We ran PBE+D3(BJ) on rhombohedral PtNiTe2 in No. 160 and found that its lattice constant a is 3.886 Å and its lattice constant c is 18.98 Å.

When a trigonal Li2SnN2(10-11) slab in No. 164 (5.1 Å film) is calculated with GGA-PBEsol, the calculated smallest direct gap is 1.319 eV.

We ran PW91 on a (1 1 0) slab of schiavinatoite (BNbO4) (8.9 Å film) (remark: doubtful: it includes the strain energy of another functional's geometry) and found that its surface energy is 1.22 J/m2.

We ran PW91 on the (10-10) surface of Ag2In3 in P-3m1 (8.3 Å film) and found that its density of states within about 0.2 eV of the Fermi level is 0.387 states/eV per atom.

We ran MACE-MPA-0 (machine-learned potential) on trigonal Nb4CNS2 in No. 164 (remark: without LO-TO splitting) and found that its highest zone-center phonon frequency is 444 cm-1.

We ran LDA on an As_S center in a sheet of Cu2WS4 (25% As) (remark: doubtful) and found that its net spin moment of the cell is 0.239 μB and its largest spin moment on one atom is 0.041 μB.

We ran GGA-PBEsol on a trigonal Ga2AlSbAs2(11-20) slab in No. 156 (8.3 Å film) and found that its electron affinity is 4.13 eV.

We ran r²SCAN on tetragonal SrSbBi in No. 129 and found that its lattice constant a is 4.754 Å, its lattice constant c is 9.668 Å, its density is 6.360 g/cm³, its mean distance to the nearest neighbour is 2.994 Å and its mean distance from Bi to its nearest neighbour is 2.857 Å.

We ran HSE06@PBE on a trigonal AlBP2(11-20) slab in No. 156 (7.0 Å film) and found that its ionization energy is 5.65 eV.

When a tetragonal LiCoPO4(1 0 0) slab in No. 82 (11.9 Å film) is calculated with GGA-PBEsol, the net magnetic moment is 0.43 μB/atom.

When a (101)-oriented film of Co2B (about 8 Å thick, with P for the outermost B) is calculated with GGA-PBEsol, the net magnetic moment is 0.58 μB/atom.

When a body-centered cubic Ta(0 0 1) slab (6.6 Å film) is calculated with GGA-PBE, the density of states within about 0.2 eV of the Fermi level is 1.236 states/eV per atom.

We ran GGA-PBE on a neutral V_N center (site 4 of 7) in rhombohedral In5GaAlN7 in No. 160 (42-atom cell) and found that its mean outward shift of the defect site's first shell of neighbours is -0.040 Å and its largest shift of a host atom is 0.191 Å.

When orthorhombic Zn3SO2 in No. 36 is calculated with GGA-PBE, the volume is 14.6 Å³/atom.

We ran GGA-PBE on the (11-20) surface of InGaAlN3 in P3m1 (8.2 Å film) and found that its surface energy is 1.40 J/m2.

We ran RPBE on a NaCl-type CaSe(0 0 1) slab (11.9 Å film) and found that its electron affinity is 2.14 eV. Experiment gives CaSe (Fm-3m) an electron affinity of 2.32 eV (temperature dependence of conductivity and thermionic emission).

We ran r²SCAN on cubic Na3AgIn2 in No. 227 (remark: doubtful: the average over energy may be far from the value at the Fermi level itself, and can even change the other way) and found that its density of states within about 0.4 eV of the Fermi level is 0.329 states/eV per atom.

We ran HSE06@PBE on a neutral Hg_i center in rhombohedral MgHgTe2 in No. 160 (28-atom cell) and found that its calculated widest gap near the Fermi level is 0.927 eV and its calculated gap between filled and empty levels is 0.927 eV.

When a hcp Ag(0001) slab in No. 194 (18.8 Å film) is calculated with GGA-PBEsol, the density of states within about 0.2 eV of the Fermi level is 0.289 states/eV per atom.

When a neutral H interstitial in Zr2TaC2N in I4/mmm (30-atom cell, from the pure elements) is calculated with GGA-PBEsol, the formation energy is 1.19 eV.

We ran GGA-PBE on orthorhombic Mg2CdZnO4 in No. 38 and found that its bulk modulus is 102 GPa.

We ran SevenNet-l3i5 (machine-learned potential) on a tetragonal Na4IrO4(0 0 1) slab in No. 87 (9.4 Å film) and found that its surface energy is 0.42 J/m2.

When a trigonal CrPtTe2(11-20) slab in No. 164 (8.4 Å film) is calculated with GGA-PBEsol, the work function is 4.64 eV.

When a nanosheet of monoclinic InAlSe2Te in No. 8 (2 layers) is calculated with PBEsol+D3, the density of states within about 0.2 eV of the Fermi level is 0.129 states/eV per atom.

When InTe in P63/mmc is calculated with GGA-PBE, the formation energy is -0.28 eV/atom. In experiments on InTe (I4/mcm), the formation enthalpy is -17.2 kcal/mol (298 K).

When a FeB-type HfSi(0 0 1) slab (10.4 Å film) is calculated with r²SCAN, the work function is 4.08 eV.

When the (110) surface of ZnO in F-43m (9.8 Å film) is calculated with GGA-PBE, the calculated band gap is 1.14 eV. Measurements on bulk ZnO (zinc blende, F-43m) find a band gap of 3.27 eV.

When a neutral V_Sn center in trigonal ZnSnPAs in No. 156 (36-atom cell) is calculated with GGA-PBEsol (remark: doubtful: the moment doesn't fit the electron count, so bands are partly filled on this k-mesh), the calculated gap between filled and empty levels is 0.000 eV.

When a rock-salt RbCl(0 0 1) slab in No. 225 (6.5 Å film) is calculated with HSE06, the electron affinity is 0.99 eV. In experiments on RbCl (Fm-3m), the electron affinity is 0.5 eV (film, photoelectric yield with synchrotron radiation).

When a neutral V_K center in cubic K in No. 229 (32-atom cell, from the pure elements) is calculated with GGA-PBEsol, the formation energy is 0.33 eV. Experiment gives K (bcc, Im-3m) a vacancy formation energy of 0.34 eV.

We ran GGA-PBEsol on a Sc_Y center in hexagonal YPt5 in No. 191 (1 in 6) and found that its density of states within about 0.4 eV of the Fermi level is 0.664 states/eV per atom.

We ran SevenNet-0 (machine-learned potential) on rhombohedral Pd4Se5S3 in No. 146 and found that its volume is 19.1 Å³/atom.